Calculated properties

vdW-DF2 gives TbN (Fm-3m) a formation energy of -1.75 eV per atom. As measured, it has a formation enthalpy of -350 kJ/mol (powder, 298 K, oxide melt solution calorimetry). HSE06+D3 gives MgCs2Ge3Se8 (P212121) a formation energy of -0.84 eV per atom. HSEsol predicts that potassium iodide (Fm-3m) has a computed band gap of 4.87 eV. In experiments on KI (Fm-3m), the band gap is 6.3 eV (direct). HSE06 gives Bi2Hg3S2Cl8 (C2/m) a computed band gap of 3.91 eV. Measurements on it find a band gap of 3.26 eV (optical measurement). B3LYP gives beta-GeS2 (P21/c) (remark: it relaxed far from the starting structure) a volume of 51.6 Å³ per atom. When it is measured, the volume is 25.78 Å³/atom (diffraction). PBE+D3 gives defect chalcopyrite mercury indium selenide a volume of 28.4 Å³ per atom. Experimentally, HgIn2Se4 (I-4) has a volume of 28.00 Å³/atom (diffraction). r2SCAN predicts that cesium tin iodide (Pnma) (remark: it relaxed far from the starting structure) has a volume of 47.3 Å³ per atom. As measured, CsSnI3 (Pnma) has a volume of 43.59 Å³/atom (300 K, diffraction). B3LYP gives chromium germanium carbide MAX phase (P63/mmc) an isotropic shear modulus of 84.1 GPa, an isotropic Young's modulus of 209 GPa, an isotropic Poisson's ratio of 0.240, an elastic constant C11 of 262 GPa, an elastic constant C12 of 106 GPa and an elastic constant C13 of 61.5 GPa. When it is measured, the shear modulus is 80 GPa (ultrasound), the Young's modulus is 245 GPa and the Poisson's ratio is 0.29 (211 MAX phase). LDA gives Al2Fe3Si4 (Cmcm) a magnetic moment of 0.00 μB per atom. r²SCAN-L gives PdGa (P213) a formation energy of -0.59 eV per atom. Experiment gives it a formation enthalpy of -143 kJ/mol (give or take 0.024, by high-temperature direct synthesis calorimetry). r²SCAN0 gives AlNdGe (I41md) a volume of 22.0 Å³ per atom. r²SCAN+rVV10 predicts that rock-salt gadolinium nitride has a formation energy of -1.86 eV per atom. Measurements on it find a formation enthalpy of -331 kJ/mol (rock salt). HLE17 gives cesium iodate (R3m) (geometry: r2SCAN) a computed band gap of 3.68 eV. Experimentally, it has a band gap of 4.2 eV (powder). HSE06 gives wolframite-type manganese tungstate (structure relaxed with r2SCAN+D3) (remark: on the structure from r²SCAN+D3) an electronic permittivity of 4.98. As measured, it has an electronic permittivity of 5.48 (monoclinic wolframite-type, single crystal, along b, 10 K, polarized infrared reflectivity). revPBE+D3 gives rutile CrO2 (P42/mnm) a longitudinal speed of sound of 8.92 km/s, a transverse speed of sound of 4.84 km/s and a Debye temperature of 742 K. r²SCAN+D3 gives cadmium germanium phosphide chalcopyrite a computed band gap of 1.35 eV. Measurements on it find a band gap of 1.8 eV. PET-OMATPES (a learned potential that was trained on r²SCAN), at its own relaxed structure and not DFT's gives Li3Al2 (R-3m) a formation energy of -0.21 eV per atom. r2SCAN predicts that BeAl2O4 (Pnma) (on the r2SCAN+D4 structure) has an electronic permittivity of 2.98. r²SCAN0 gives Pt3Ta (P21/m) a lattice constant a of 4.871 Å, a lattice constant b of 5.525 Å, a lattice constant c of 9.268 Å and a cell angle β of 100.77 degrees. HSE06+D3 predicts that Cu3SbSe3 (Pnma) has a computed band gap of 1.36 eV. Measurements on it find a band gap of 0.95 eV (powder, 295 K, optical absorption edge). DD-r²SCANH with spin-orbit coupling gives YCd4O10B3 (Cm) (geometry: r2SCAN) a computed least direct gap of 5.27 eV. OFR2 predicts that rock-salt NaBr (Fm-3m) has an elastic constant C33 of 53.3 GPa, an elastic constant C44 of 11.0 GPa and an elastic constant C66 of 11.0 GPa. Experimentally, NaBr (Fm-3m) has a C44 of 9.7 GPa (rock-salt, single crystal, 293 K). PBE+U gives FeSb2O4 (P42/mbc) (remark: without LO-TO splitting) a highest zone-center phonon of 684 cm⁻¹. As measured, it has a highest zone-centre phonon of 709 cm⁻¹ (polarised Raman). SCAN predicts that palladium(II) selenide (P42/mbc) has a volume of 19.8 Å³ per atom. Experimentally, it has a volume of 19.50 Å³/atom (153 K, diffraction). PBE+D3 gives copper cobalt tin sulfide (I-42m) (remark: D3 may have made this false) a spin moment of Co of 1.87 μB. PET-OMat, Reuss's bound at 300 K, on a structure that the potential relaxed and DFT didn't gives rock-salt lanthanum monotelluride a bulk modulus of 51 GPa. Measurements on it find a bulk modulus of 60.6 GPa. r²SCAN+U predicts that corundum-type vanadium sesquioxide has a volume of 10.1 Å³ per atom. Experiment gives V2O3 (R-3c) a volume of 9.91 Å³/atom (diffraction). r²SCAN0 gives perovskite barium zirconium sulfide (using the r2SCAN-rVV10 relaxed structure) a computed least direct gap of 2.69 eV. Experiment gives it a band gap of 1.94 eV (powder). r²SCAN+D3 gives zinc-blende CuCl (F-43m) a TO phonon at Γ of 168 cm⁻¹. Experimentally, CuCl (F-43m) has a zone-centre TO phonon of 161 cm⁻¹ (zincblende). HSEsol gives W5B21 (P63/m) a volume of 8.3 Å³ per atom. r²SCAN+rVV10 gives SmAlO3 (Pnma) a lattice constant a of 5.270 Å, a lattice constant b of 7.448 Å and a lattice constant c of 5.275 Å. In experiments on SmAlO3 (Pnma), a = 5.29, b = 7.474, c = 5.291 Å (diffraction, on the paper's own axes). r²SCAN+D4 gives hexagonal lanthanum oxide a bulk modulus of 124 GPa. In the lab, it shows a bulk modulus of 113 GPa (A-type hexagonal).